Q: What does r2SCAN+rVV10 give for Cu2FeI4 [I-42m, #121]?
A: The maximum local spin moment is 3.440 Bohr magnetons.

Q: What does DFT-r2SCAN give for Sr2ScRuO6 [Fm-3m, #225] (remark: not the ground state)?
A: The maximum local spin moment is 1.758 Bohr magnetons.
As measured, Sr2ScRuO6 (P21/c) has an ordered moment of 1.97 μB (for Ru, 3 K, neutron powder diffraction).